The (001) surface of Sr2CuO4 (I4/mmm) (12.1 Å film) was studied in PBE, where its work function equals 3.42 eV.
Within r2SCAN, a (001) slab of MoAlB MAB phase (film thickness 4.6 Å) is found to have a work function of 4.32 eV.
Within LDA, a (10-10) slab of MoB2 (molybdenum diboride) (P63/mmc, #194) (film thickness 7.6 Å) is found to have a work function of 4.83 eV.
Within PBE, the (110) surface of W2AlSi3 (P4mm) (6.9 Å film) is found to have a work function of 4.32 eV.
A 2D sheet of 3R-Nb2CS2 (1L) was studied in PBE+D3(BJ), where its work function equals 5.52 eV.
The point defect P_S (next to 2 Hf and 1 Zr) in a sheet of HfZrS2Te2 (sublattice concentration 1/12) was studied in PBE (remark: doubtful: the k-mesh, or the interpolation on it, may be too coarse), where its work function equals 5.00 eV.
In experiments on NiAl (CsCl structure (B2), Pm-3m), the work function is 4.81 eV ((110) face, photoemission low-energy cutoff). Within PBEsol, a (10-10) slab of NiAl (nickel monoaluminide) (R-3m, #166) (film thickness 4.7 Å) is found to have a work function of 4.41 eV.
Within r2SCAN, a slab cut parallel to the (010) plane of WZrSi2 (tungsten zirconium silicide) (roughly 10 angstroms thick, using the ordered phase's crystallographic axes, outermost zirconium atoms replaced by hafnium) is found to have a work function of 3.65 eV.